Calculated properties

According to rev-vdW-DF2, monoclinic CsTa3Te3 in P2_1/m has a volume of 30.6 Å³/atom. At the r2SCAN+U level, orthorhombic Ba3Mn7O10 in Cmcm shows a volume of 14.1 Å³/atom. According to r2SCAN meta-GGA, tetragonal TiNi4Be8 in I4/mmm has a volume of 9.3 Å³/atom. At the r2SCAN+U level, pseudobrookite iron(III) titanate shows a volume of 11.5 Å³/atom. As measured, Fe2TiO5 (Cmcm) has a volume of 11.32 Å³/atom (diffraction). At the r2SCAN+U level, TlCoPO4 in P21 shows a volume of 15.2 Å³/atom. According to r2SCAN meta-GGA, monoclinic K3Bi2V3O12 in C2/c has a volume of 15.8 Å³/atom. Experimentally, K3Bi2V3O12 (C2/c) has a volume of 15.81 Å³/atom (diffraction). According to r2SCAN meta-GGA, orthorhombic ZnMnO2 in Pmn2_1 has a volume of 12.4 Å³/atom. According to r2SCAN meta-GGA, trigonal Ca2LuSe2S in P-3m1 has a volume of 23.5 Å³/atom. According to HSE06+D3, titanium(IV) oxide-II in Pbcn has a volume of 9.9 Å³/atom. In the lab, TiO2 (P42/mnm) shows a volume of 10.41 Å³/atom (diffraction). At the DFT (PBEsol) level, tetragonal Sc2RhIr in P4/mmm shows a volume of 16.2 Å³/atom. According to r2SCAN+rVV10, orthorhombic CuPtCl4 in Pbam has a volume of 22.7 Å³/atom. According to r2SCAN meta-GGA, Zr2N in P-3m1 has a volume of 16.4 Å³/atom. At the r2SCAN meta-GGA level, hexagonal Zr8S in P6_3/mcm shows a volume of 22.5 Å³/atom. At the r2SCAN meta-GGA level, hexagonal HfAu2 in P6_222 shows a volume of 18.6 Å³/atom. According to r2SCAN meta-GGA, monoclinic Ag2Ge2Sb2Se5S in Pc has a volume of 25.3 Å³/atom. At the r2SCAN meta-GGA level, tetragonal NaMgMn2GeAs in P4mm shows a volume of 18.8 Å³/atom. At the HSE06 hybrid DFT level, cubic tungsten(IV) oxide (WO2) in Fm-3m shows a volume of 9.9 Å³/atom. As measured, WO2 (P21/c) has a volume of 11.09 Å³/atom (diffraction). According to r2SCAN meta-GGA, CuFeTeSe in Pmm2 has a volume of 23.5 Å³/atom. At the r2SCAN meta-GGA level, chalcopyrite magnesium germanium diarsenide shows a volume of 24.7 Å³/atom. According to HSE06 hybrid DFT, orthorhombic K2AgAlAs2 in Ibam has a volume of 27.8 Å³/atom. According to r2SCAN meta-GGA, rhombohedral Zr2BSe in R-3m has a volume of 17.6 Å³/atom. According to r2SCAN+rVV10, tetragonal NaLi3Ag2Sb2 in P-4m2 has a volume of 18.8 Å³/atom. At the r2SCAN+rVV10 level, trigonal CdI in P-3m1 shows a volume of 37.1 Å³/atom. According to r2SCAN meta-GGA, tetragonal YCu4Si3 in P4/mmm has a volume of 14.9 Å³/atom. At the HSE06 hybrid DFT level, monoclinic Cs6Cu2Si2PoTe7 in P2_1 shows a volume of 41.7 Å³/atom. According to r2SCAN+rVV10, tetragonal FeGaN2 in I-42d has a volume of 11.2 Å³/atom. At the HSE06+D3 level, BaGa2Sb2 in Pnma shows a volume of 29.8 Å³/atom. According to r2SCAN meta-GGA, rhombohedral Ca2AsSe in R-3m has a volume of 26.5 Å³/atom. According to r2SCAN+rVV10, cubic MoRuGe in F-43m has a volume of 16.6 Å³/atom. At the r2SCAN meta-GGA level, rhombohedral Sr6NdAl7O18 in R-3 shows a volume of 13.3 Å³/atom. According to r2SCANh, monoclinic BaTi(CN2)F4 in C2/m has a volume of 14.2 Å³/atom. At the r2SCAN+rVV10 level, rhombohedral sodium yttrium oxide (NaYO2) in R-3m shows a volume of 13.6 Å³/atom. Experiment gives NaYO2 (C2/c) a volume of 13.62 Å³/atom (diffraction).